Computed values

When HfGe$_2$Si$_3$N$_8$ (Pm) is calculated with r2SCAN0, the theoretical band gap is 5.04 eV. When Mg$_3$Sb$_2$ (P-3m1) is calculated with mBJ, the theoretical band gap is 0.62 eV. In experiments on it, the band gap is 0.82 eV (α, 298 K). When Si2GeO6 (C222) (at 7.5 GPa) is calculated with PBEsol (remark: doubtful), the maximum first-shell O–neighbour separation r$_{max}$ is 1.713 Å. We ran SevenNet-0 (machine-learned potential) on TaC (F-43m) (at 3 GPa) and found that its mean atomic volume is 13.9 Å^3/atom. Experimentally, TaC (Fm-3m) at ambient pressure has a volume of 11.04 Å³/atom (diffraction). We ran PBE on YCo$_5$ (P6/mmm) and found that its net spin moment is 1.16 μ_B/atom. In the lab, it shows a saturation moment per atom of 1.35 μB. We ran PBEsol on NbO$_2$ (I4$_1$/a) and found that its mass density is 6.011 g cm⁻³, its ⟨d$_{NN}$⟩ is 1.949 Å, its lattice parameter along the a axis is 9.602 Å, its c-axis lattice parameter is 5.988 Å and its smallest separation between any niobium atom and another atom is 1.927 Å. Experimentally, NbO2 (tetragonal, I41/a) has a density of 5.9 g/cm³ (theoretical density). When AuCu$_5$Sn$_6$ (P-3m1) is calculated with PET-OMAD-S (machine-learned potential), the enthalpy of formation is -0.09 eV atom⁻¹. We ran PBE on ordered Ga$_{0.5}$Al$_{0.5}$Sb (P-4m2) (at p = 4 GPa) and found that its theoretical band gap is 0.57 eV.